{"formula": "GdYCo4B4", "sg": "P4/mmm, tetragonal", "xc": "PBE+U", "largest spin moment on one atom [μB]": 6.910}
{"formula": "β-AgMgSb", "sg": "P4/nmm, tetragonal", "xc": "DFT-PBE", "volume [Å³/atom]": 22.8, "experiment": "AgMgSb (I-4c2): volume 22.27 Å³/atom (diffraction)"}
{"formula": "MnFe2Pd4Co5", "sg": "Pmm2", "xc": "SevenNet-l3i5 (machine-learned potential)", "shear modulus (Hill average) [GPa]": 59.99, "Young's modulus (Hill average) [GPa]": 161.9, "Poisson's ratio (Hill average)": 0.349, "longitudinal speed of sound in a polycrystal [km/s]": 5.199, "transverse speed of sound in a polycrystal [km/s]": 2.501, "elastic Debye temperature [K]": 357.9}
{"formula": "WMo3S8", "sg": "Pmm2, orthorhombic", "xc": "HSE06@PBE", "computed band gap [eV]": 1.41}
{"formula": "Ni6GeSi", "sg": "P4/mmm, tetragonal", "case": "-3.6% biaxial strain parallel to (001)", "xc": "PET-OMat-S (machine-learned potential)", "volume [Å³/atom]": 10.6}
{"formula": "Al3As2Sb", "sg": "P3m1, trigonal", "case": "-4.5% biaxial strain parallel to (11-20)", "xc": "PET-OMat-S+D3(BJ) (machine-learned potential)", "lowest optical phonon at the zone centre (negative if imaginary) [cm⁻¹]": 36.55}
{"formula": "Nb2O5", "sg": "I4/mmm", "xc": "DFT-PBEsol", "computed smallest direct gap [eV]": 0.909, "experiment": "Nb2O5 (orthorhombic T-phase, Pbam): band gap 3.42 eV (powder, UV-vis spectroscopy)"}
{"formula": "Pt4Bi7Sb", "sg": "R3, rhombohedral", "xc": "DFT (LDA)", "computed band gap [eV]": 0.00}
{"formula": "TiNbGe2Si2", "sg": "F222, orthorhombic", "xc": "PW91", "volume [Å³/atom]": 15.4}
{"formula": "double perovskite Sr2CoReO6", "xc": "DFT-r2SCAN", "remark": "not the ground state; doubtful", "largest spin moment on one atom [μB]": 2.512}
{"formula": "BaSrZr2O6", "sg": "Amm2, orthorhombic", "case": "-0.5% biaxial strain parallel to (001)", "xc": "DFT-PBEsol", "longest distance from Zr to its first shell of neighbours [Å]": 2.108, "strain normal to the (001) plane [%]": 0.392}
{"formula": "rutile magnesium fluoride", "sg": "P42/mnm, tetragonal", "case": "-4.5% strain along the [100] axis, no transverse cell relaxation", "xc": "WC", "energy relative to the unstrained cell [meV/atom]": 7.949, "uniaxial stress, positive in tension [GPa]": -5.170}
{"formula": "lead metasilicate", "sg": "Pm-3m, cubic", "xc": "MACE-MPA-0 (machine-learned potential)", "volume [Å³/atom]": 10.7, "experiment": "PbSiO3 (P2/c): volume 14.93 Å³/atom (diffraction)"}
{"formula": "SnSi3O8", "sg": "Cmmm, orthorhombic", "case": "Cmm2 ordering", "xc": "PBE+D3", "remark": "doubtful: it includes the strain energy of another functional's geometry", "energy relative to the Cmmm order [meV/atom]": -0.002}
{"formula": "PZT 50/50", "sg": "Pmm2, orthorhombic", "case": "initial symmetry Pm", "xc": "RPBE", "remark": "doubtful: it includes the strain energy of another functional's geometry", "energy relative to the Pmm2 structure [meV/atom]": -0.01}
{"formula": "CdCl2-type nickel chloride", "sg": "R-3m, rhombohedral", "case": "-3% biaxial strain parallel to (0001)", "xc": "PBE+D3(BJ)", "computed band gap [eV]": 0.90, "experiment": "unstrained NiCl2 (R-3m): band gap 4.7 eV (single crystal, 100 K, photoconductivity)"}
{"formula": "GeZr2O6", "sg": "C222, orthorhombic", "xc": "GW (G0W0 from PBEsol)", "computed band gap [eV]": 6.61}
{"formula": "LaLuSc2O6", "sg": "I-42m, tetragonal", "xc": "HSE03", "computed smallest direct gap [eV]": 4.634}
{"formula": "cubic CaTiO3", "sg": "Pm-3m", "xc": "DFT-PBE", "shear modulus (Hill average) [GPa]": 106.5, "Young's modulus (Hill average) [GPa]": 266.0, "elastic constant C11 [GPa]": 330.5, "elastic constant C12 [GPa]": 99.03, "elastic constant C44 [GPa]": 100.8, "experiment": "CaTiO3 (perovskite, Pnma): shear modulus 104 GPa (isotropic aggregate value)"}
{"formula": "W4S5Se3", "sg": "Pm", "case": "Pm order with 54% unlike pairs", "xc": "PET-OMAD-S+D3(BJ) (machine-learned potential)", "energy relative to the Pm order with 25% unlike pairs [meV/atom]": -0.291}
{"formula": "Co3GeSnS2", "sg": "R-3m, rhombohedral", "case": "-1.5% biaxial strain parallel to (0001), zero out-of-plane strain", "xc": "DFT-PBEsol", "density of states within about 0.2 eV of the Fermi level [states/eV per atom]": 0.624, "largest spin moment on one atom [μB]": 0.000, "energy relative to the unstrained cell [meV/atom]": 5.958, "mean in-plane stress, positive in tension [GPa]": -4.579}
{"formula": "Ba3Al2Si2", "sg": "Immm, orthorhombic", "case": "+1% biaxial strain parallel to (001)", "xc": "DFT-PBEsol", "density of states within about 0.2 eV of the Fermi level [states/eV per atom]": 0.509, "energy relative to the unstrained cell [meV/atom]": 1.285, "mean in-plane stress, positive in tension [GPa]": 0.741}
{"formula": "Ga2AlN3", "sg": "P3m1, trigonal", "case": "P3m1 chemical order, 17% hetero-pairs", "xc": "PET-OMat-S+D3(BJ) (machine-learned potential)", "volume [Å³/atom]": 11.1}
{"formula": "gallium telluride", "sg": "R3m, rhombohedral", "xc": "r2SCAN+D4", "formation energy [eV/atom]": -0.42, "experiment": "GaTe (C2/m): formation enthalpy -78 kJ/mol (298 K, calorimetry)"}
{"formula": "Pb4C3Ge", "sg": "P-4m2", "xc": "DFT-PBE", "remark": "doubtful", "density of states within about 0.2 eV of the Fermi level [states/eV per atom]": 0.175}
{"formula": "Si2GeO6", "sg": "C222, orthorhombic", "xc": "DFT-PBE", "volume [Å³/atom]": 14.9}
{"formula": "NaCl-type gadolinium phosphide", "xc": "r2SCAN+D3(BJ)", "computed band gap [eV]": 0.00}
{"formula": "germanium diselenide", "sg": "I-42d, tetragonal", "case": "[001] axis strained uniaxially by +1.5%", "xc": "DFT-PBE", "energy relative to the unstrained cell [meV/atom]": 0.307, "uniaxial stress, positive in tension [GPa]": 0.208}
{"formula": "Pb3Ti2SnO9", "sg": "P4/mmm, tetragonal", "case": "at a pressure of 12 GPa", "xc": "HSEsol", "computed band gap [eV]": 2.84}
{"formula": "ZrPtSe4", "sg": "P2/m, monoclinic", "xc": "PBE+D3(BJ)", "lattice constant a [Å]": 5.875, "lattice constant b [Å]": 3.753, "lattice constant c [Å]": 6.029, "density [g/cm³]": 7.534, "mean distance to the nearest neighbour [Å]": 2.583, "β of the conventional cell [°]": 93.05}
{"formula": "sodium chloride", "sg": "P63/mmc, hexagonal", "case": "initial space group P-62m", "xc": "PET-OMat-S+D3(BJ) (machine-learned potential)", "energy relative to the rocksalt structure [meV/atom]": 62.75}
{"formula": "ZrTiSi2", "sg": "Pmmm, orthorhombic", "case": "at a pressure of 2 GPa", "xc": "DFT-PBEsol", "longest distance from Zr to its first shell of neighbours [Å]": 2.892, "change in volume [%]": -1.463}